At the PBEsol+D4 level, tetragonal strontium carbide (+3% uniaxial deformation along [110]) shows a volume of 18.6 Å³ per atom. Experiment gives unstrained SrC2 (I4/mmm) a volume of 19.09 Å³/atom (diffraction).

According to GGA-PBE, In4GaSb5 (space group Cm) (biaxially strained by +2.4% in the (001) plane) has a mean in-plane stress, positive in tension of 1.480 GPa.

At the r²SCAN level, Ru2Ge (space group P63/mmc) (at 4.5 GPa) shows a lattice constant a of 4.276 Å, a lattice constant c of 5.220 Å, a density of 11.04 g/cm³ and a mean distance to the nearest neighbour of 2.516 Å.

At the DFT-LDA level, InGaS2 (space group P63mc) shows a hole mass (harmonic mean over directions) of 0.292 m_e.

According to GGA-PBEsol, a 2D sheet of TiPS4 (in the CrPS4 lattice) has a mean distance to the nearest neighbour of 2.117 Å, a height between the outermost atoms of 3.902 Å and a mean distance from the Ti site to its 6 nearest neighbours of 2.458 Å.

According to PET-OMAD-S (machine-learned potential), TaNbAs2 (space group R-3m) has a bulk modulus of 160 GPa.

At the GGA-PBE level, gallium dichloride (GaCl2) (space group Pnna) shows a mean electron mass of 1.02 electron masses.

At the r²SCAN level, vanadium pentoxide (V2O5) (space group Pmmn) (+2% strain along [100], no Poisson relaxation) shows a theoretical smallest direct gap of 2.072 eV. As measured, unstrained V2O5 (Pmmn) has a smallest direct gap of 2.3 eV (powder, diffuse reflectance).

According to PBE0, cubic double perovskite ScPb2TaO6 has a theoretical band gap of 4.76 eV.

At the GGA-PBEsol level, SnSiO4 (space group P21) shows a volume of 18.0 Å³ per atom.

At the GGA-PBEsol level, PbGe5 (space group P21) (biaxially strained by -1% in the (001) plane) shows a mean in-plane stress, positive in tension of -1.201 GPa.

According to PBE+D3(BJ), Mo4SSe7 (space group P3m1) (biaxially strained by +1.6% in the (0001) plane) has a mean electron mass of 0.68 electron masses.

At the GGA-PBE level, TiCo2Hg (space group Fm-3m) shows an energy of formation of 0.00 eV per atom.

According to r²SCAN, Si6GeC5 (space group P31m) (+3% uniaxial deformation along [11-20]) has a volume of 12.0 Å³ per atom.

At the r²SCAN level, In3Ga2P2As3 (space group R3m) (under 1 GPa pressure) shows a volume of 24.7 Å³ per atom.

According to GGA-PBE, lanthanum aluminate (LaAlO3) (space group I4/mcm) (+1% uniaxial deformation along [001]) has a volume of 11.1 Å³ per atom. In experiments on unstrained LaAlO3 (Pm-3m), the volume is 11.11 Å³/atom (diffraction).

At the HSE level, Mg2GaVP4 (space group I-4) (biaxially strained by +2% in the (100) plane) shows a theoretical band gap of 0.68 eV.

At the GGA-PBEsol level, Ge3Si3N8 (space group Pm) (-1% uniaxial deformation along [001]) shows a hole mass (harmonic mean over directions) of 1.195 m_e, an energy relative to the unstrained cell of 0.960 meV/atom and a uniaxial stress, positive in tension of -2.350 GPa.

At the rigid-ion Morse (force field) level, SnSi3O8 (space group C2/m) (+2% uniaxial deformation along [010]) shows an energy relative to the unstrained cell of 3.712 meV/atom and a uniaxial stress, positive in tension of 6.290 GPa.

At the r²SCAN level, a 2D sheet of CrGaS2I2 shows a net moment of 0.50 μB per atom.

According to DFT-LDA, a sheet of VTe2 (+1.5% uniaxial strain in its plane, at right angles to a shortest lattice vector) has a largest spin moment on one atom of 0.578 μB.

At the PBE+U level, CsCo2F7 (space group Cmmm) shows a largest spin moment on one atom of 3.190 μB.

At the MACE-MPA-0 (machine-learned potential) level, VFeN2 (space group P-4m2) shows an energy of formation of -0.53 eV per atom.

According to CHGNet 0.3.0 (machine-learned potential), HfWTi2O8 (space group P-4m2) (remark: without LO-TO splitting) has a top optical phonon of 527 cm⁻¹.

According to PET-OMat-S (machine-learned potential), Mo3Cr3Sn2 (space group R32) has an energy of formation of 0.21 eV per atom.

According to GW (G0W0 from PBE), HfSnO4 (space group P-3m1) (biaxially strained by +1% in the (0001) plane) has a theoretical smallest direct gap of 3.623 eV.

At the PET-OMat-S (machine-learned potential) level, GaSc5N6 (space group P-6m2) shows a volume of 13.3 Å³ per atom.

At the PBE0@PBE level, SnGe2O6 (space group C2) shows a theoretical band gap of 5.07 eV.

At the GGA-PBEsol level, B5P3As2 (space group R3m) (+3% uniaxial strain along [0001], other dimensions held) (remark: without LO-TO splitting) shows a top optical phonon of 749 cm⁻¹.

At the r²SCAN level, vacancy-ordered double perovskite rubidium hexabromostannate shows an energy of formation of -1.52 eV per atom.

According to SevenNet-0 (machine-learned potential), NaLiNb2O6 (space group R32) has an energy of formation of -2.44 eV per atom.

At the GGA-PBE level, TaVC2 (space group R-3m) shows a density of states within about 0.2 eV of the Fermi level of 0.394 states/eV per atom and a mean Fermi velocity of 5.023 10⁵ m/s.